BaSbF5 (Pbcm): theory against experiment

Volume: calculated: DFT-r2SCAN 17.55 Å³/atom; r²SCAN+rVV10 16.95 Å³/atom | expt.: 17.44 Å³/atom (diffraction)